With r²SCAN+rVV10, we obtain for tetragonal intermetallic Ba₂ZnIn₇ (space group P4mm) a G of 21 GPa and an elastic modulus (E) of 55 GPa. With r²SCAN, we obtain for cubic BaSnO₃ (space group Pm3̄m) (remark: without LO-TO splitting) a maximum zone-center phonon frequency (no LO-TO splitting) of 615 cm-1. As measured, it has a highest zone-centre phonon of 723 cm⁻¹ (cubic perovskite, single crystal, LO3 mode, flux-grown, far-IR spectroscopy). With r²SCAN, we obtain for orthorhombic intermetallic PrSn₂ (space group Cmmm) an electrical resistivity at 300 K of 30.3 μΩ-cm. Calculations on tetragonal MgHgZn₂S₄ (magnesium mercury zinc sulfide) (space group I4̄) (temperature: 300) with HSE yield a κ_L,c (300 K, BTE, HSE06) of 3.93 W m⁻¹ K⁻¹. Calculations on rhombohedral ZnInGaO₄ (zinc indium gallium oxide) (space group R3m) with HSE yield an n-type Fermi surface complexity factor N_v*K* from HSE06 of 1, a HSE06 electron effective mass along the lightest direction of 0.25 m_e, an effective mass m* of electrons along the axis of largest mass from the HSE06 hybrid functional of 0.25 m_e, an assured HSE06 conduction-band complexity factor of 1, an assured conduction-band density of states effective mass at the HSE06 level of 0.25 m_e and a minimum vertical separation between the two lowest conduction bands near the CBM (HSE06, up to 5 eV) of 3.00 eV. Calculations on a (101̄2)-oriented surface of trigonal BaCa₂O₃ (barium calcium oxide) (space group P3̄m1) with r²SCAN yield a valence band maximum below the vacuum level of 3.72 eV. With linear response in LDA, we obtain for Sc3AsTe2 (space group R-3m) a Stoner factor (maximum value) of 0.51. Calculations on monoclinic MoTe₂O₇ (space group P2₁/c) with r²SCAN+rVV10 yield a B_0 of 38 GPa. Calculations on tetragonal La₂SnO (lanthanum tin oxide) (space group P4/nmm) with r²SCAN+rVV10 yield a B_0 of 71 GPa. Calculations on monoclinic Ca₂Sb₂S₅ (space group P2₁/c) with HSE yield a theoretical minimum direct energy gap of 2.14 eV. Calculations on α-BaZr(PO4)2 (space group C2/m) with BSE on r²SCAN yield a phosphorus K-edge XANES linear dichroic signal of 0.40 Mb and an energy of the first P K-edge peak below the conduction band minimum (BSE) of 1.4 eV. With optB86b-vdW, we obtain for 2H-TaS2 (space group P63/mmc) a volume of 19.1 Å^3/atom. Measurements on TaS2 (P63/mmc) find a volume of 19.18 Å³/atom (diffraction). With r²SCAN, we obtain for monoclinic AgZnGaTe₃ (silver zinc gallium telluride) (space group Cm) a volume of 30.0 Å^3/atom. With Boltzmann equation in PET-MAD, on a structure that the potential relaxed and DFT didn't, we obtain for Ga2CS (space group I-42d) (temperature: 300) a relative coherence contribution to the lattice thermal conductivity at room temperature (BTE, machine-learned potential) of 0.79 %, a 4ph share of the total scattering rate of heat-carrying phonons at room temperature (phonon BTE with an ML potential) of 4.7 %, a mean free path above which phonons carry half of the heat at room temperature (Boltzmann transport, machine-learned potential) of 180.8 nm, an a-axis lattice thermal conductivity at room temperature (BTE, machine-learned potential) of 19.70 W m⁻¹ K⁻¹, a κ_L along b at room temperature (BTE, MLIP) of 19.70 W m⁻¹ K⁻¹ and a MLIP-based BTE lattice thermal conductivity along c at room temperature of 25.85 W m⁻¹ K⁻¹. With RPBE, we obtain for tetragonal intermetallic RhCu₂Ga₇ (space group P4/mnc) (compare: mixture) a GGA-RPBE energy gap of 0.00 eV. Calculations on rhombohedral TlYTe₂ (thallium yttrium telluride) (space group R3̄m) (temperature: 900, carriers: electrons, doping: 19) with r²SCAN's bands with HSE06's correction to the gap (with spin-orbit coupling) yield a theoretical E_g (with SOC) of 0.89 eV. With r²SCAN, we obtain for orthorhombic intermetallic Sc₂Pt₄Al₃ (110) (space group Cmce) an E_surf of 1.62 J/m². Calculations on CaMn4O8 (space group P-1) with r²SCAN+U yield a volume of 12.7 Å^3/atom. Calculations on L10 MnPt with phonons alone in PBEsol, with the spins held in order, at 300 K (remark: relaxed again to an a axis 7% shorter than its try's) yield a phonon-limited electron mean free path at room temperature of 48.9 nm and an electron-phonon resistivity ρ_e-ph at room temperature of 10.93 μΩ-cm. Experimentally, it has a resistivity of 21 μΩ cm (polycrystal, 300 K). Calculations on tetragonal intermetallic TaAl (space group P4/mmm) with r²SCAN yield a theoretical E_g of 0.00 eV. Experimentally, TaAl (phase not stated) has a band gap of 0 eV (metallic, no gap). Calculations on rhombohedral SrHf(BO₃)₂ (space group R3̄) with Boltzmann equation in the hybrid HSE06 yield an off-diagonal share of the lattice thermal conductivity at room temperature in an HSE06 BTE calculation of 4.50 %, a HSE06 Boltzmann-transport lattice thermal conductivity anisotropy (highest/lowest direction) at room temperature of 1.57, a lattice thermal conductivity along the least conductive direction at room temperature (BTE, HSE06) of 3.59 W m⁻¹ K⁻¹, a phonon ⟨Γ/ω⟩ at room temperature (HSE06, BTE) of 1.99 %, a mean phonon thermal conductivity at room temperature from Boltzmann transport with the HSE06 hybrid functional of 4.96 W m⁻¹ K⁻¹ and an average lattice thermal conductivity at room temperature for a grain size of 20 nm (HSE06) of 2.41 W m⁻¹ K⁻¹. With r²SCAN, we obtain for TcAlSi (space group I4mm) a net magnetization of 0.00 μ_B/atom. Calculations on Sr2SiS4 (space group P21/m) with AMSET without the carriers' screening of phonons (r²SCAN's bands fitted to HSE06's, with spin-orbit coupling) yield a Fröhlich scattering fraction for holes in the impurity-free crystal at 600 K of 98 %, an AMSET p-type PF_best/PF_worst at 600 K and the optimal doping for the best axis of 30.6, a peak thermoelectric power factor (PF) for holes along the most favorable axis calculated with AMSET at 600 K of 6.4 μW/(cm K²), a σ (p = 10¹⁹ cm⁻³, 600 K, AMSET) of 2 S/cm and a hole mobility at p = 10¹⁹ cm⁻³ and 600 K (AMSET) of 1 cm2/V·s. Calculations on orthorhombic intermetallic Cs₂Ag₃In (space group Pmma) with r²SCAN yield a B_0 of 24 GPa.